First-principles data

Q: What does HSE06 give for CrB-type BV (100) (space group Cmcm) (7.5 Å thick film)?
A: The calculated band gap is 0.00 eV.
In the lab, bulk BV (Cmcm) shows a band gap of 0 eV (metallic, no gap).

Q: What does MACE-MPA-0 (machine-learned potential) give for Co2La4Zn3 (space group P2/m)?
A: The shear modulus (Hill average) is 20.45 GPa, the Young's modulus (Hill average) is 53.46 GPa, the Poisson's ratio (Hill average) is 0.307, the longitudinal speed of sound in a polycrystal is 3.289 km/s, the transverse speed of sound in a polycrystal is 1.736 km/s and the elastic Debye temperature is 201.3 K.

Task: estimate the mBJ result for a neutral Sb_As center (site 2 of 2) in Al4As2Ga3Sb5 (space group P1) (28-atom host supercell).
Answer: calculated widest gap near the Fermi level 1.359 eV and calculated gap between filled and empty levels 1.359 eV

Q: What does r2SCAN give for AgLuTe2 (10-10) (space group P-3m1) (11.1 Å thick film)?
A: The surface energy is 0.52 J/m2.

Task: estimate the r²SCAN+SOC result for a neutral Ga_Mg center in Ga5Mg6N (space group R-3c) (supercell size: 24 atoms, reference: pure elements) (remark: doubtful: it includes the strain energy of another functional's geometry).
Answer: defect formation energy 1.12 eV

Q: What does PBEsol give for AuCuIn (001) (space group I4/mmm) (13.6 Å thick film)?
A: The work function is 4.35 eV.

Q: What does r2SCAN give for Ba2Pt (11-20) (space group R-3m) (9.0 Å thick film)?
A: The work function is 2.27 eV.

Task: estimate the PBEsol result for SrCa3Zn (space group Cm).
Answer: lowest optical phonon at the zone centre (negative if imaginary) 36.54 cm⁻¹

Q: What does PBEsol give for Cd2OS (space group Cmc21)?
A: The volume is 18.6 Å³/atom.

Q: What does HSE06 give for a Co_Mo center in scheelite-type CaMoO4 (space group I41/a) (1/4 substitution) (remark: doubtful)?
A: The calculated widest gap near the Fermi level is 2.068 eV.
In the lab, undoped CaMoO4 (tetragonal scheelite, I41/a) shows a band gap of 3.79 eV (powder, UV-vis diffuse reflectance).

Task: estimate the LDA result for AlPSZn (11-20) (space group R3m) (9.6 Å thick film).
Answer: electron affinity 4.25 eV

Q: What does HSE12+SOC give for BeSTe2Zn2 (10-10) (space group P63mc) (3.5 Å thick film)?
A: The calculated band gap is 3.23 eV.